Calculated properties

* CdZnSSe (P3m1), +2.4% biaxial strain in the (0001) plane: PBE+D4 strain energy 8.587 meV atom⁻¹, direction-averaged in-plane stress σip (positive for tension) 2.349 GPa
* Fe2MnNi2 (No. 123): MEAM (force field) lowest Γ-point phonon frequency excluding acoustic modes (imaginary reported as negative) 48.75 cm-1
* ZrHfO4 (P21/c): PBEsol cell parameter a 5.816 angstrom, b lattice parameter 4.841 angstrom, c-axis lattice parameter 5.816 angstrom, mass density 7.333 g cm⁻³, nearest-neighbor distance averaged over all atoms 2.085 angstrom, angle between the a and c axes of the conventional cell 112.6 °
* Mn2S4Sn (No. 65), -2.4% biaxial strain in the (001) plane: PET-OMat-S (machine-learned potential) strain energy 7.021 meV atom⁻¹, direction-averaged in-plane stress σip (positive for tension) -2.404 GPa
* Cd3SeTe2 (No. 164): WC calculated band gap 0.00 eV
* γ-O3W, -2% biaxial strain in the (001) plane: PBEsol strain energy 2.871 meV atom⁻¹, direction-averaged in-plane stress σip (positive for tension) -1.625 GPa
* MoNbSi6W (No. 42): PBEsol cell parameter a 4.552 angstrom, b lattice parameter 7.931 angstrom, c-axis lattice parameter 13.65 angstrom, mass density 7.293 g cm⁻³, nearest-neighbor distance averaged over all atoms 2.615 angstrom
* Si (Pm-3m): PET-MAD-S 1.6 (machine-learned potential) atomic volume 15.7 Å³/atom; vs measured: Si (Fd-3m): volume 20.02 Å³/atom (diffraction)
* O4TaV (No. 115): PBE (remark: doubtful: the gap is so narrow that the bands may be inverted) me* 1.25 m_e
* HgZnTe2 (P-4m2): Stillinger-Weber (force field) atomic volume 30.9 Å³/atom
* W2MoO9 (P-3m1): PBE formation enthalpy -2.05 eV per atom
* orthorhombic PtSi (No. 62), +1% biaxial strain in the (001) plane: PBEsol D(E) averaged from about 0.2 eV below to about 0.2 eV above EF 0.229 states/eV per atom, strain energy 2.595 meV atom⁻¹, direction-averaged in-plane stress σip (positive for tension) 2.792 GPa